Computed values

crystal  space group  system  theory  computed band gap [eV]  measured
KCdF3  Pm-3m  on the lattice of KMnF3  DFT-r2SCAN  3.84  -
SnPbSSe  -  atomically thin sheet, biaxial in-plane strain ε = -1.5%  HSE06@PBE  1.60  -
GeAsSe  -  sheet, +1% uniaxial strain in its plane, at right angles to a shortest lattice vector  GLLB-SC  2.99  -
BYNO  Fm-3m  -  PW91  3.01  band gap = 3.8 eV (powder, diffuse reflectance)